DFT results

With r2SCAN+rVV10, we obtain for Na6HgTe3 (I4/mmm) a formation energy per atom of -0.96 eV/atom.
Calculations on K2CdThS4 (P2/m) with r2SCAN yield a formation energy per atom of -1.64 eV/atom.
Calculations on CsY6Ni4Bi5Te2 (R-3m) with r2SCAN+rVV10 yield a formation energy per atom of -0.99 eV/atom.
With r2SCAN, we obtain for Mn4VN5 (I-4) a formation energy per atom of -0.67 eV/atom.
With r2SCAN+rVV10, we obtain for CaAlC (R-3m) a formation energy per atom of -0.24 eV/atom.
With r2SCAN+rVV10, we obtain for CsY5Ni4Bi4Te2 (P-3m1) a formation energy per atom of -0.96 eV/atom.
With r2SCANh, we obtain for PbLa3Mo6O24 (P1) a formation energy per atom of -2.47 eV/atom.
With r2SCAN, we obtain for LiSc2Ti2N5 (P41) a formation energy per atom of -1.82 eV/atom.
With PBEsol, we obtain for Ni2CuZn2Si (P4/mmm) a formation energy per atom of -0.34 eV/atom.
With r2SCAN+rVV10, we obtain for AlNbCl8 (Cmcm) a formation energy per atom of -1.67 eV/atom.
Calculations on Sc2ZnTe (Cmcm) with r2SCAN yield a formation energy per atom of -0.81 eV/atom.
Calculations on Cs6AlSb3 (P63/mmc) with r2SCAN+rVV10 yield a formation energy per atom of -0.61 eV/atom.
Measurements on YAu2 (I4/mmm) find a formation enthalpy of -253.8 kJ/mol (high-temperature direct synthesis calorimetry). Calculations on YAu2 (I4/mmm) with r2SCAN yield a formation energy per atom of -0.92 eV/atom.
Calculations on HfZrAu2 (P4mm) with r2SCAN yield a formation energy per atom of -0.59 eV/atom.
Calculations on SnIr8Si13S11 (P1) with r2SCAN yield a formation energy per atom of -0.62 eV/atom.
With r2SCAN+rVV10, we obtain for Rh4Zn2SnGe (P4/mmm) a formation energy per atom of -0.54 eV/atom.
Calculations on MnFeSi (P3m1) with r2SCAN yield a formation energy per atom of -0.21 eV/atom.
With r2SCAN, we obtain for Sr3GaTe4 (R-3m) a formation energy per atom of -1.61 eV/atom.
Calculations on ReRuAlSi2 (I4mm) with PBEsol yield a formation energy per atom of -0.62 eV/atom.
With r2SCAN, we obtain for CaPbMg14Te16 (Pmm2) a formation energy per atom of -1.03 eV/atom.
Calculations on Th3MnSi5 (P-62c) with r2SCAN yield a formation energy per atom of -0.63 eV/atom.
Calculations on PbZn3S4 (I-42m) with r2SCAN+rVV10 yield a formation energy per atom of -0.75 eV/atom.
With r2SCAN, we obtain for ThNbGe (P4/nmm) a formation energy per atom of -0.61 eV/atom.
Calculations on GdGe26Si26P (R3m) with r2SCAN yield a formation energy per atom of 0.03 eV/atom.